Ti3Cu [Pm-3n, no. 223]; MACE-MPA-0 (machine-learned potential); volume: 15.5 A^3/atom; vs measured: Ti3Cu (P4/mmm): volume = 15.53 Å³/atom (diffraction)
potassium peroxydicarbonate [R-3c, no. 167]; HISS; volume: 17.9 A^3/atom; vs measured: KCO3 (P21/c): volume = 14.96 Å³/atom (diffraction)